DFT results

tetragonal Ni₅Co₃ (space group P4/mmm); HSE06; computed energy band gap: 0.00 eV
trigonal AlGa₅As₄Sb₂ (space group P3m1); HSE06; computed energy band gap: 0.37 eV
WRuCu (space group I4mm); LDA; computed energy band gap: 0.00 eV
gray selenium, +3% [112̄0]/[0001] shear strain; HSE06+D3; computed energy band gap: 2.03 eV [experiment: unstrained Se (P3121): band gap 1.8 eV (0 K)]
triclinic CsH₅P₂O₈ (space group P1̄), -1.5% isotropic strain within the (100) plane; PBEsol; computed energy band gap: 5.47 eV
cubic Pb2ScNbO6 (space group Fm-3m); LDA; computed energy band gap: 2.49 eV [experiment: Pb2ScNbO6 (alloy, Pm-3m): band gap 3.2 eV (optical absorption edge)]
hexagonal Au₃Pt₂Y₃ (space group P6̄2m); BEEF-vdW; computed energy band gap: 0.00 eV
tetragonal Ti₃ScP₂ (space group I4mm); PBEsol; computed energy band gap: 0.00 eV
tetragonal Ru₁₂La (space group I4/mmm); r2SCAN; computed energy band gap: 0.00 eV
Sc2Rh4SnGe (space group P4/nmm); HSE06; computed energy band gap: 0.00 eV
orthorhombic MoScN₂ (space group Pmm2), in the VMoN₂ lattice; PBEsol; computed energy band gap: 0.00 eV
Lu2S3 (space group Pnma), +2% uniaxial strain along [001], other dimensions held; TM; computed energy band gap: 0.83 eV [experiment: unstrained Lu2S3 (R-3c): band gap 3.2 eV]
rhombohedral AlBiO₃; evGW0@PBEsol (remark: doubtful: the step to a band edge, which was taken from another method's bands, may not hold here); computed energy band gap: 3.99 eV
C25H23NS (space group C2); HSE06+D3(BJ); computed energy band gap: 2.62 eV
monoclinic WLaSr₂O₆ (space group C2/m), +1% isotropic strain within the (001) plane; MS-B86bl; computed energy band gap: 0.00 eV
orthorhombic chlorine (space group Pbca), P = 8 GPa; r2SCAN-L; computed energy band gap: 2.02 eV